rhombohedral Hf$_{2}$Zr$_{2}$C$_{3}$N (space group R3m, #160), V$_{C}^{0}$ center (next to 3 Hf and 3 Zr), 32-atom cell, μ$_{i}$ = μ$_{i}$(pure element) by PET-MAD-S 1.6 (machine-learned potential) → formation energy 1.81 eV
Rb2CaH4 (space group I4/mmm), (001) surface, 7.3 Å film by DFT (PBEsol) → ionization potential 3.94 eV
monoclinic nickel metavanadate (NiV$_{2}$O$_{6}$) (space group C2/m, #12), two-dimensional structure, 1 layer thick by DFT-LDA → largest spin moment on one atom 1.454 μB
monoclinic Al$_{3}$Ga$_{3}$As$_{4}$Sb$_{2}$ (space group Cm, #8) by r2SCANh → calculated band gap 1.58 eV
orthorhombic PdNiGeSi (space group Pmn2$_{1}$, #31), (100) facet, film 10.1 angstroms in thickness by DFT (PBE) → mean distance to the nearest neighbour 2.359 Å, distance between the film's outermost nuclei 8.520 Å, shortest distance between two atoms 2.215 Å
tetragonal HfAgGa$_{2}$ (space group P4/mmm, #123), V$_{Ga}^{0}$ center, 32 atoms per supercell by DFT (PBE) → mean outward shift of the defect site's first shell of neighbours -0.047 Å, largest shift of a host atom 0.084 Å
monoclinic Ca$_{2}$InN (space group P2$_{1}$/m, #11), O$_{N}$ center, substitution level 1/8 by r2SCAN meta-GGA → substitution energy -4.49 eV
tetragonal Sr$_{2}$Cu$_{6}$P$_{5}$ (space group I4/mmm, #139) by r2SCAN meta-GGA → lattice constant a 4.093 Å, lattice constant c 24.53 Å [measured: a = 4.116, c = 24.649 Å (293 K, powder X-ray diffraction)]